Task: estimate the r2SCAN+D4 result for Y4As3 (R-3m).
Answer: layer exfoliation energy 106.8 meV/Å² and E_exf (no vdW term) 97.83 meV/Å²

Q: What does r2SCAN+U give for Li4Ni3Sn5O16 (P1) (remark: the magnetic order is undecided)?
A: The magnetic moment is 0.14 Bohr magnetons per atom.

Q: What does r2SCAN meta-GGA give for the TlCu16B15Se32 (101) surface (I-4) (remark: may be polar)?
A: The surface energy per unit area is 0.42 J m⁻².

Task: estimate the fully quasi-harmonic phonons in HSE06 (with r2SCAN's k-mesh correction) result for Sc2TeSe2 (Immm).
Answer: mean linear thermal expansivity at T = 300 K from fully quasi-harmonic HSE06 phonons 11.0 ppm/°C

Q: What does r2SCAN+rVV10 give for B1 YSb?
A: The bulk modulus B0 is 66 GPa.
In the lab, it shows a bulk modulus of 66 GPa (NaCl type).

Q: What does HSE06 hybrid DFT give for SiXe15N16H16O48F32 (Cm)?
A: The computed band gap is 3.16 eV.

Q: What does r2SCAN meta-GGA give for the Eu2SiO4 (001) surface (Pnma)?
A: The surface energy per unit area is 0.75 J m⁻².

Q: What does r2SCAN meta-GGA give for Y5Fe2Te2 (Cmcm) (without spin polarization)?
A: The crystal density is 5.56 g/cm³, the cohesive energy is 4.32 eV atom⁻¹ and the N(EF) is 0.589 per eV per atom.

Task: estimate the HSE06 hybrid DFT result for AgHg2InSe4 (Cm).
Answer: computed smallest direct gap 0.21 eV and computed band gap with SOC 0.19 eV

Task: estimate the r2SCAN+rVV10 result for the Pb5Te7 (31-1) surface (C2/m) (remark: perhaps lowered by a distortion).
Answer: surface energy per unit area 0.22 J m⁻²

Q: What does r2SCAN meta-GGA give for the Li2HgSiSe4 (101) surface (I-42m)?
A: The surface energy per unit area is 0.35 J m⁻².

Task: estimate the r2SCAN+rVV10 result for Ag2HgGeTe2S2 (C2).
Answer: ΔEf -0.17 eV atom⁻¹

Q: What does HSE06 hybrid DFT give for Ba3GeO (Pnma)?
A: The computed band gap is 0.64 eV.
In the lab, it shows a band gap of 0.58 eV (orthorhombic inverse perovskite, ceramic, 300 K, diffuse reflectance).

Task: estimate the r2SCAN with independent particles and HSE06's gap, at 589 nm result for Sr3Ga2N4 (Pnna) (gap: HSE06, wavelength: 589, thickness: 500).
Answer: refractive index n at 589 nm (below the direct band gap) 2.41 and optical birefringence at λ = 589 nm (provided ħω is below the direct bandgap) 0.081

Task: estimate the r2SCAN meta-GGA result for Fe3Al3Sn2 (P-1).
Answer: crystal density 6.48 g/cm³, energy above the convex hull of competing phases 244 meV atom⁻¹, cohesive energy 3.85 eV atom⁻¹ and N(EF) 0.34 per eV per atom

Task: estimate the HSE06 hybrid DFT result for SrCa2CdO4 (Cmmm).
Answer: computed smallest direct gap 4.56 eV